* In2GeTe [I-42d, No. 122]: HSE calculated minimum direct band gap 0.41 eV, calculated band gap including spin-orbit coupling 0.23 eV
* ZnScGaO4 [R3m, No. 160]: HSE calculated minimum direct band gap 4.21 eV, calculated band gap including spin-orbit coupling 4.20 eV
* Cu2CdSiSeS3 [Cm]: HSE calculated minimum direct band gap 2.14 eV, calculated band gap including spin-orbit coupling 2.12 eV
* Cu2ZnIn2S5 [C2221, No. 20]: HSE calculated minimum direct band gap 1.46 eV
* magnesium indium telluride [I-4, No. 82]: HSE calculated minimum direct band gap 2.05 eV, calculated band gap including spin-orbit coupling 1.74 eV, volumetric mass density 5.02 g/cc, energy relative to the most stable decomposition products -13 meV atom⁻¹ [lab value: MgIn2Te4 (β-Cu2HgI4 type, I-42m): density = 5.39 g/cm³]
* HgCd2SeS2 [Cmc21]: HSE calculated minimum direct band gap 1.39 eV
* MgZnSeS [P3m1, No. 156]: r2SCANh calculated minimum direct band gap 3.19 eV, calculated band gap including spin-orbit coupling 3.07 eV, volumetric mass density 3.66 g/cc, energy relative to the most stable decomposition products 24 meV atom⁻¹
* ZnGaAsS [R3m, No. 160]: HSE calculated minimum direct band gap 1.54 eV, calculated band gap including spin-orbit coupling 1.42 eV
* Rb2HgF4 [I4/mmm, No. 139]: r2SCAN0 calculated minimum direct band gap 6.42 eV, volumetric mass density 5.24 g/cc, energy relative to the most stable decomposition products 6 meV atom⁻¹
* AgZn3InS5 [P1]: HSE calculated minimum direct band gap 2.40 eV, calculated band gap including spin-orbit coupling 2.39 eV, volumetric mass density 4.42 g/cc, energy relative to the most stable decomposition products 14 meV atom⁻¹
* InAsSe [C2/m, No. 12]: HSE calculated minimum direct band gap 0.80 eV
* AgMg2GaS4 [I-42m, No. 121]: HSE calculated minimum direct band gap 3.33 eV, volumetric mass density 3.31 g/cc, energy relative to the most stable decomposition products 5 meV atom⁻¹
* Li2SrGeS4 [I-42m, No. 121]: HSE06+D3 calculated minimum direct band gap 3.19 eV, calculated band gap including spin-orbit coupling 3.19 eV, volumetric mass density 3.17 g/cc, energy relative to the most stable decomposition products -47 meV atom⁻¹ [lab value: optical gap = 3.75 eV (at an unstated temperature, from the absorption edge), band gap = 3.75 eV (powder, optical absorption edge), density = 3.027 g/cm³ (tetragonal, X-ray density)]
* CaLaFeTiO6 [P21, No. 4]: r²SCAN calculated minimum direct band gap 1.58 eV
* Mg4TeSe3 [Pmn21]: HSE calculated minimum direct band gap 3.49 eV
* Ca3Mo2O7 [Cmc21, No. 36]: HSE calculated minimum direct band gap 1.64 eV, calculated band gap including spin-orbit coupling 1.52 eV
* Bi2FeAlO6 [Pc, No. 7]: HSE calculated minimum direct band gap 3.36 eV
* lithium yttrium tetrafluoride [I41/a, No. 88]: HSE calculated minimum direct band gap 10.34 eV [lab value: optical gap = 10.5 eV (host band transition energy)]
* antimonic oxide [C2/c, No. 15], no spin: r²SCAN calculated minimum direct band gap 1.40 eV
* RbClF [I4/mmm, No. 139]: PBE0 calculated minimum direct band gap 5.60 eV, volumetric mass density 3.02 g/cc
* perovskite neodymium scandium oxide: HSE (remark: 4f levels left out) calculated minimum direct band gap 6.16 eV [lab value: NdScO3 (Pnma): band gap = 5.52 eV (film, ellipsometry)]
* Ni2HTeO6 [P1, No. 1]: HSE calculated minimum direct band gap 2.13 eV
* HfMoSb4 [Cm, No. 8]: r2SCANh calculated minimum direct band gap 0.08 eV, volumetric mass density 9.21 g/cc, energy relative to the most stable decomposition products -8 meV atom⁻¹
* Bi2OTe2 [P4/nmm, No. 129]: HSE calculated minimum direct band gap 1.08 eV, calculated band gap including spin-orbit coupling 0.38 eV
* CCPSe [C2, No. 5]: r²SCAN calculated minimum direct band gap 0.85 eV
* In2TiO5 [Pnma]: HSE calculated minimum direct band gap 3.71 eV, calculated band gap including spin-orbit coupling 3.69 eV
* La2Sb3O9H3 [Pnma, No. 62]: r²SCAN calculated minimum direct band gap 2.51 eV
* Ba2GeTe2Se2 [P21/m]: HSE calculated minimum direct band gap 1.57 eV
* Nd3ErO6 [R-3]: HSE (remark: 4f levels left out) calculated minimum direct band gap 5.53 eV, calculated band gap including spin-orbit coupling 5.48 eV
* lutetium molybdate [C2/c, No. 15]: HSE calculated minimum direct band gap 4.59 eV, calculated band gap including spin-orbit coupling 4.54 eV
* Sr2AlO3Br [P4/nmm, No. 129]: HSE calculated minimum direct band gap 5.77 eV
* triclinic dimagnesium diborate: HSE calculated minimum direct band gap 7.24 eV, volumetric mass density 2.91 g/cc, energy relative to the most stable decomposition products -11 meV atom⁻¹ [lab value: density = 2.92 g/cm³ (triclinic)]